formula	symmetry	method	length of lattice vector a [Å]	unit-cell parameter b [Å]	cell length c [Å]	experiment
wurtzite-stannite CdCu2GeS4	Pmn2_1	optB88-vdW	7.764	6.601	6.354	a = 7.705 Å (powder X-ray diffraction, on the paper's own axes)